Task: estimate the SCAN+rVV10 result for MnCaTe2O8 (C2/m).
Answer: largest spin moment on one atom 2.680 μB

In the lab, BP (F-43m) shows a volume of 11.68 Å³/atom (diffraction).
Task: estimate the TM result for wurtzite BP (P63mc).
Answer: volume 11.5 Å³ per atom

Task: estimate the r2SCAN+D4 result for Ga2AlInP4 (Pmm2).
Answer: mean electronic relative permittivity 8.888 and long-wavelength refractive index (mean over directions) 2.981

Q: What does PBEsol+U give for ThCr2Si2-type Ir2GdSi2?
A: The computed band gap is 0.00 eV.